- trigonal TiMnTe₄ (titanium manganese telluride) [P3̄m1], at 0.5 GPa: rev-vdW-DF2 density of states within about 0.2 eV of the Fermi energy 0.645 states/eV per atom, DOS spin polarization near EF -16.01 %, highest spin magnetic moment among all atomic sites 2.914 Bohr magnetons
- stannite-type ZnCu₂GeTe₄, -0.75% uniaxial strain along [100]: DFT (r2SCAN) average volume per atom 27.1 A^3/atom
- KNaTeBr4Cl2 [C2]: DFT (LDA) (remark: doubtful: it relaxed to a cell whose proportions differ from the given one's by over 8%) average volume per atom 31.1 A^3/atom
- tetragonal Sr-Mg-In-Zn compound SrMg₂InZn [I4mm]: PET-OMAD-S (machine-learned potential) GH 11.29 GPa, Young's modulus (Voigt–Reuss–Hill average) 30.72 GPa, C11 39.17 GPa, C12 37.25 GPa, C13 30.59 GPa, C33 57.31 GPa
- trigonal ordered CdSe₀.₅S₀.₅ [P3m1], 4 + 4 superlattice: DFT (PBEsol) average volume per atom 26.4 A^3/atom
- cubic BaSiF₆ [Fm3̄m]: vdW-DF-cx average volume per atom 19.8 A^3/atom; vs measured: BaSiF6 (R-3m): volume = 13.08 Å³/atom (diffraction)
- NiCoS2 [P-4m2]: SCAN+rVV10 density of states within about 0.4 eV of the Fermi energy 0.652 states/eV per atom, DOS spin polarization near EF 3.89 %, highest spin magnetic moment among all atomic sites 1.860 Bohr magnetons
- L12 Mn3Ge [Pm-3m], +2% biaxial strain in the (001) plane: hybrid DFT (HSE06) calculated Eg 0.00 eV; vs measured: unstrained Mn3Ge (phase not stated): band gap = 0 eV (a metal, no gap)
- orthorhombic ordered Zn₀.₂Cd₀.₈S₀.₂Se₀.₈ [Imm2], +4.5% shear strain between [100] and [010]: Stillinger-Weber (force field) frequency of the lowest Γ-point optical mode (negative values denote imaginary frequencies) 55.91 cm-1
- trigonal ScAcTeO₆ [P312]: PBEsol+D3(BJ) θD from elastic constants 392.3 K
- In3Al2AsN2P2 [Cm]: SG4 heat of formation -0.20 eV atom⁻¹
- rhombohedral AuSr₂O₂Br [R3̄m]: RPA@r2SCAN heat of formation -2.25 eV atom⁻¹